BN (Fmm2), sheet, 1 layer by DFT (PBE) -> computed minimum direct energy gap 4.673 eV; vs lab value: BN (hexagonal (layered), P63/mmc): smallest direct gap = 6.42 eV (film, 300 K, photocurrent excitation spectroscopy)
Al4CuPt (#123) by DFT (PBEsol) -> density of states within about 0.2 eV of the Fermi energy 0.343 states/eV per atom, isotropic shear modulus μ (Hill approximation) 45.31 GPa, VRH-averaged elastic modulus E 120.5 GPa, elastic tensor component C11 178.2 GPa, elastic tensor component C12 78.49 GPa, elastic tensor component C13 93.55 GPa
GeSb2SeTe3 (R3m) by rev-vdW-DF2 (remark: doubtful: the gap is so narrow that the bands may be inverted) -> directional harmonic mean hole mass ⟨1/mh*⟩⁻¹ 0.109 m₀
scheelite-type zirconium germanate(001) surface, 10.7 Å slab by optB88-vdW (remark: doubtful: it includes the strain energy of another functional's geometry) -> surface energy γ 1.31 J m⁻²
V3CN2 (P-3m1), neutral V vacancy (next to 6 N), 24-atom cell by DFT (PBE) -> density of states within about 0.4 eV of the Fermi energy 0.649 states/eV per atom
Cd2SSe (#156), point defect As(Se), sublattice concentration 1/9 by hybrid DFT (HSE06) -> computed largest gap near EF 0.907 eV, highest spin moment of any atom 0.248 μ_B
HgY (#221), neutral point defect Va(Y), calculated in a cell of 32 atoms by DFT (r2SCAN) -> mean radial displacement of the defect's first coordination shell (positive outward) 0.063 angstrom, largest host-atom relaxation distance 0.184 angstrom
Co2Fe3Ti (#65) by DFT (PBE) (remark: doubtful) -> net magnetization 1.55 μB/atom
Mg3SSe2 (P-3m1) by PET-OMat-S+D3(BJ) (machine-learned potential) -> E_f -1.39 eV per atom
SnSi (R3m) by PET-OMat-S (machine-learned potential) -> atomic volume 27.7 Å3/atom
CsKCd2Cl6 (Fm-3m) by MACE-MPA-0 (machine-learned potential) -> isotropic shear modulus μ (Hill approximation) 11.75 GPa, VRH-averaged elastic modulus E 30.66 GPa, highest Gamma-point phonon wavenumber of the calculated cell 269.5 cm⁻¹, ν_VRH 0.305, vL (polycrystal) 3.517 km/s, polycrystalline shear wave velocity 1.863 km/s
PtRu(11-20) surface (#187), 6.8 Å slab by vdW-DF-cx -> density of states within about 0.2 eV of the Fermi energy 1.546 states/eV per atom
TaSiAs(100) surface (#129), 3.5 Å slab by DFT (PBE) -> electron work function 4.82 eV
GaBP2 (R3m), In substituting for Ga, 1 in 7 by DFT (LDA) -> ΔE_sub 1.36 eV
L10 PdCo by MEAM (force field) -> atomic volume 12.9 Å3/atom
MoWNb2(010) surface (#35), 6.9 Å slab by DFT (PBE) -> surface energy γ 2.69 J m⁻²
orthorhombic vanadium(V) oxide (#59), two-dimensional crystal, number of layers: 2 by DFT (LDA) -> ionization potential (IP) 8.96 eV
NbScC2(11-20) surface (#166), 9.5 Å slab by DFT (PBEsol) -> surface energy γ 3.20 J m⁻²
HgSbSe2S, sheet by DFT (PBEsol) -> mean nearest-neighbor separation 2.468 angstrom, geometric thickness (center to center of the outermost atoms) 5.282 angstrom, a-axis lattice constant 6.502 angstrom, lattice parameter b 6.593 angstrom, average distance between each S atom and its closest neighbour 2.382 angstrom, average distance between each Se atom and its closest neighbour 2.511 angstrom
B2 PdAl(110) surface (#221), 4.3 Å slab by DFT (PBE) (remark: doubtful: it includes the strain energy of another functional's geometry) -> surface energy γ 1.16 J m⁻²
NbWS2Te2 (P-6m2), neutral S-on-Te antisite, 24-atom cell, from the pure elements by rev-vdW-DF2 (remark: doubtful: it includes the strain energy of another functional's geometry) -> defect formation enthalpy ΔHf -1.93 eV
GaK3O3 (#12), point defect Ba(K) (6-fold site), sublattice concentration 1/12 by PBE+D3(BJ) -> ΔE_sub 0.18 eV
NaReO4 (I41/a) by DFT (r2SCAN) -> atomic volume 13.7 Å3/atom
InAlGa2O6 (#146) by DFT (PBE) -> conduction-band effective mass 0.25 m₀